DFT results

| formula | symmetry | case | theory | remark | result | expt. |
|---|---|---|---|---|---|---|
| ordered In₀.₈Al₀.₂P₀.₆As₀.₄ | Imm2, no. 44 | - | PBEsol | - | ΔEf -0.25 eV per atom | - |
| TaMoSe₂Te₂ | P3m1, no. 156 | neutral Mo vacancy (next to 3 Se and 3 Te), 36-atom cell | r2SCAN+rVV10 | - | density of states within about 0.4 eV of the Fermi energy 0.505 states/eV per atom; spin polarization near EF -6.08 % | - |
| Au | Im-3m | Co substituting for Au, 1.85% Co | PBEsol | - | density of states within about 0.4 eV of the Fermi energy 0.334 states/eV per atom; spin polarization near EF -15.95 %; net magnetic moment of the simulation cell (spin only) 2.117 Bohr magnetons; max. atomic spin moment ms 1.823 Bohr magnetons | - |
| iridium palladium germanide IrPdGe₂ | Pmn2₁, no. 31 | - | PBEsol+DMFT | - | largest persistent d-electron local moment in the paramagnet 0.020 Bohr magnetons; instantaneous d-shell moment (maximum over sites) 0.794 Bohr magnetons; effective mass enhancement 1.005 | - |
| Zr3Co8Zn | Cm | neutral Co-on-Zr antisite (next to 12 Co and 4 Zr), 36-atom cell, from the pure elements | PBEsol | doubtful: it relaxed to a cell whose proportions differ from the given one's by over 8% | defect formation energy 1.45 eV | - |
| Ta6NbWC8 | Immm | - | PBEsol | - | density of states within about 0.4 eV of the Fermi energy 0.333 states/eV per atom | - |
| FeCoPt | P-6m2 | - | r2SCAN | - | lattice parameter along the a axis 4.133 Å; lattice constant c 2.613 Å; calculated density 13.31 g/cm^3; nearest-neighbor distance averaged over all atoms 2.462 Å; shortest nearest-neighbor distance 2.386 Å | - |
| intermetallic Y₂AgZn₄Al₃ | P4̄m2, no. 115 | neutral Zn vacancy (site 2 of 3), 30-atom cell, from the pure elements | HSE06 | doubtful: it includes the strain energy of another functional's geometry | defect formation energy 0.80 eV | - |
| calcium lead sulfide CaPb₄S₅ | Immm, no. 71 | neutral Ca antisite on the Pb site (site 2 of 2), 30-atom cell, from the pure elements | HSE06 | doubtful: it includes the strain energy of another functional's geometry | defect formation energy -3.39 eV | - |
| Y8PtGe3Te4 | R-3m | - | r2SCAN | - | density of states within about 0.4 eV of the Fermi energy 0.410 states/eV per atom | - |
| intermetallic AgZnBi | C2/m, no. 12 | neutral Ag antisite on the Bi site, 24-atom cell | r2SCAN | - | density of states within about 0.4 eV of the Fermi energy 0.300 states/eV per atom | - |
| paramontroseite VO₂ | - | (1 0 0) surface, 9.3 Å film | r2SCAN | - | E_vac − EF 5.90 eV | VO2 (P21/c): work function = 4.81 eV |
| rock-salt TiN | - | substitutional Ba impurity at the Ti site, 1 in 27 | r2SCAN | - | lattice parameter along the a axis 4.290 Å; avg. dopant–NN distance (6 neighbors) 2.409 Å; ΔV_atom/V_atom 4.124 % | - |
| Ir2Co2PtAl5 | C2/m | - | BLYP | - | density of states within about 0.4 eV of the Fermi energy 0.373 states/eV per atom | - |
| B1 MgO | - | substitutional Nb impurity at the Mg site, 6.25% Nb | r2SCAN | - | net magnetic moment of the simulation cell (spin only) 3 Bohr magnetons; max. atomic spin moment ms 1.690 Bohr magnetons | - |
| intermetallic Mn₂FeNi | I4̄m2, no. 119 | (1 0 0) surface, 7.0 Å film | PBEsol | doubtful | density of states within about 0.2 eV of the Fermi energy 1.348 states/eV per atom; spin polarization near EF -16.09 %; max. atomic spin moment ms 3.199 Bohr magnetons | - |
| scandium aluminum gallium oxide ScAl₂GaO₆ | R3, no. 146 | - | r2SCAN | - | lattice parameter along the a axis 4.983 Å; lattice constant c 13.36 Å | - |
| Ti₂Nb₂CN₃ | P4/mmm, no. 123 | (1 1 0) surface, 6.5 Å film | PBEsol | doubtful | density of states within about 0.2 eV of the Fermi energy 0.475 states/eV per atom | - |
| intermetallic Hf₅Pt₃ | P6₃/mcm, no. 193 | - | r2SCAN | - | lattice parameter along the a axis 8.169 Å; lattice constant c 5.337 Å | - |
| zinc carbide ZnC | P3̄m1, no. 164 | - | HSE06+D3(BJ) | doubtful | density of states within about 0.4 eV of the Fermi energy 0.161 states/eV per atom | - |
| ordered Mg₀.₄Zn₀.₆S₀.₂Te₀.₈ | R3m, no. 160 | - | PBEsol | - | ΔEf -0.66 eV per atom | - |
| WSSe | Pnnm, no. 58 | - | HSE06+D3(BJ) | - | calculated widest gap in the density of states around EF 1.486 eV; calculated HOMO-LUMO energy gap ΔEHL 1.486 eV | WSSe (P3m1): optical gap = 1.89 eV (film, 1 layer, 4 K, reflectance contrast and photoluminescence) |
| zirconium tungsten germanide Zr₄WGe₃ | I4/mcm, no. 140 | - | r2SCAN | - | B0 153 GPa | - |
| Nb₂CN | Cmc2₁, no. 36 | substitutional As impurity at the N site, 1 in 8 | r2SCAN-L | - | density of states within about 0.4 eV of the Fermi energy 0.551 states/eV per atom | - |